## Zr<sub>7</sub>AlN<sub>2</sub> (space group No. 225)
PET-MAD-S 1.6 (machine-learned potential) results
volume: 18.3 Å³/atom

## BaSnO<sub>3</sub> (barium tin oxide) (space group No. 148), under 10 GPa pressure
r²SCAN results
volume: 14.9 Å³/atom
experimental value: BaSnO3 (Pm-3m) at ambient pressure: volume = 13.87 Å³/atom (diffraction)

## C<sub>4</sub>H<sub>5</sub>N<sub>3</sub>O<sub>2</sub> (space group No. 1), under 4 GPa pressure
PET-OMat-S+D3(BJ) (machine-learned potential) results
remark: doubtful: it relaxed to a cell whose proportions differ from the given one's by over 8%
volume: 7.9 Å³/atom
experimental value: C4H5N3O2 (P1) at ambient pressure: volume = 9.69 Å³/atom (105 K, diffraction)

## HfGeN<sub>2</sub>O (space group No. 9), biaxially strained by -1.5% in the (001) plane
r²SCAN results
volume: 16.7 Å³/atom